Simulation summary

FeO (space group P63/mmc) / GGA-PBEsol / mean distance to the closest neighbouring atom 2.010 Å / lattice parameter c 4.228 Å
Cs₂KVF₇ (space group P4/mbm) / PBE+U / length of lattice vector a 8.510 Å / lattice parameter c 6.261 Å
Cs2AuP (space group Cmcm) / HSE06 hybrid DFT / elastic-constant Debye temperature TD 93.86 K
ScHfIn (space group P4/nmm) / v2-sregTM / density of states within about 0.2 eV of the Fermi energy 0.872 states/eV per atom
Ba6Ni5O15 (space group R32), +2% biaxial strain in the (10-10) plane, other dimensions held / HSE06 hybrid DFT / calculated band gap Eg 2.4 eV
AgAlSiTe₂Se₂ (space group C2), C2 order with 100% unlike pairs / r²SCANh / calculated band gap Eg 2.6 eV
Ba₃ZnP₂O (space group P4/mmm), at 3 GPa / evGW@r²SCAN / calculated smallest direct gap 1.422 eV
rock-salt CoO (space group Fm-3m) / PBEsol+DMFT (remark: not the ground state) / calculated band gap Eg 4.0 eV
4H-SnS2 (space group P63mc), at 2 GPa / HSE06+D3(BJ) / calculated band gap Eg 1.9 eV [observed: SnS2 (4-layer polytype, P63mc) at ambient pressure: band gap 2.22 eV (optical absorption)]
MnCdNi₂ (space group I4/mmm) / GGA-PBEsol / formation energy per atom 0.1 eV per atom
NiV₂Ge₂ (space group C2/m) / SevenNet-l3i5 (machine-learned potential) / formation energy per atom -0.2 eV per atom
CaAg2AlSe4 (space group I222), on the lattice of BaAg2AlSe4 / optB86b-vdW / density of states within about 0.2 eV of the Fermi energy 0.319 states/eV per atom